First-principles data

According to r²SCAN, rutile HfO2 (P42/mnm) has a computed energy gap of 4.53 eV. Experimentally, HfO2 (phase not stated) has a band gap of 5.9 eV.
At the mBJ level, BiMoN3 (Cmcm) (-3% biaxial strain in the (001) plane, other dimensions held) shows a computed energy gap of 0.71 eV.
At the GAM level, FeSi-type RuSi (P213, no. 198) shows a computed energy gap of 0.21 eV. Experimentally, it has a band gap of 0.31 eV (activated resistivity).
According to HSE12s, PbSe2 (I4/mcm, no. 140) has a computed energy gap of 0.21 eV.
According to N12, TaZn5 (P-62m, no. 189) has a computed energy gap of 0.00 eV.
According to GGA-PBEsol, ordered Mg0.5Zn0.5Se (P-4m2, no. 115) (at p = 4 GPa) has a computed energy gap of 1.99 eV.
At the HSE level, NaInBr4 (I-4) shows a computed energy gap of 4.34 eV.
According to GGA-PBEsol, wurtzite BP (ε_[0001] = +1.6%, uniaxial) has a computed energy gap of 0.81 eV. Experiment gives unstrained BP (adamantine, F-43m) a band gap of 2.0 eV (300 K).
At the evGW@r²SCAN level, BrCl2HRb4 (P2/m, no. 10) (ε_[100] = -0.5%, uniaxial) shows a computed energy gap of 6.98 eV.
According to GGA-PBEsol, hcp Fe (sheared by +2.25% between the [0001] and [1-100] axes) has a computed energy gap of 0.00 eV. Experimentally, unstrained Fe (phase not stated) has a band gap of 0 eV (a metal, no gap).
According to GGA-PBEsol, Ag2ZnSn (Cmmm) has a computed energy gap of 0.00 eV.
At the HSEsol level, AlO6Sr2V (Fm-3m, no. 225) (at the lattice parameters of Sr2AlTaO6) shows a computed energy gap of 2.44 eV.
According to HSE, AsCuMg (P63mc, no. 186) (remark: doubtful) has a computed energy gap of 0.60 eV.
According to r²SCAN+SOC, AlB8Mg2Ta (P6/mmm, no. 191) has a computed energy gap of 0.00 eV.
According to HSE, Ag3CuO2 (C2/m, no. 12) has a computed energy gap of 1.40 eV.
According to r²SCAN+rVV10, SSeSi (Ima2, no. 46) (+2% biaxial strain in (010), no Poisson relaxation) has a computed energy gap of 2.61 eV.
According to PBEsol+D3(BJ), GaO3Si (P-31m, no. 162) has a computed energy gap of 3.62 eV.
According to LC-ωPBE, C3N6Y2 (C2/m, no. 12) ((001)-plane biaxial strain: -2.4%) has a computed energy gap of 8.57 eV.
According to HSE12, Mg3Zn2S5 (R3m) has a computed energy gap of 4.02 eV.
At the rMS-RPBEl level, Hf2MoPt (Fm-3m) shows a computed energy gap of 0.00 eV.
At the HSE level, AlAs5Ga3In (R3m, no. 160) shows a computed energy gap of 0.91 eV.
At the DD-RSH-CAM level, ordered Hg0.5Cd0.5S (Cm, no. 8) (at the lattice parameters of HgZnS2) (remark: doubtful: a control may not isolate what it is meant to, or may not be quite as described) shows a computed energy gap of 1.88 eV.
At the PBEsol+SOC level, rutile NbO2 (P42/mnm, no. 136) shows a computed energy gap of 0.00 eV. In the lab, NbO2 (I41/a) shows a band gap of 0.88 eV.
According to HSE, AuCa2Sb (P4/mmm, no. 123) has a computed energy gap of 0.00 eV.
At the r²SCAN level, Ag2CdThTe4 (P2/m) shows a computed energy gap of 0.46 eV.
At the GGA-PBEsol level, MgO4Ti2 (Fd-3m, no. 227) (+3% biaxial strain in (110), no Poisson relaxation) shows a computed energy gap of 0.00 eV.
According to r²SCAN, As2Ga3P (Cmc21, no. 36) has a computed energy gap of 1.29 eV.
According to GGA-PBEsol, Mg2S2SeTe3Zn4 (C2, no. 5) has a computed energy gap of 1.16 eV.
According to EV93, MoNb2O8 (P1, no. 1) ((001)-plane biaxial strain: +2.4%) has a computed energy gap of 2.39 eV.
According to r²SCAN, Ga4HgP4Te (R3m, no. 160) (at the lattice parameters of HgGa4P4Se) (remark: doubtful: the gap is so narrow that the bands may be crossed or inverted) has a computed energy gap of 0.12 eV.
According to B3LYP, ordered Ba0.75Ca0.25O (Cmmm, no. 65) (at the lattice parameters of Sr3CaO4) has a computed energy gap of 2.77 eV.
At the HSE level, AgCu2PS4 (Pmn21, no. 31) (ε_[010] = +2.4%, uniaxial) shows a computed energy gap of 2.45 eV.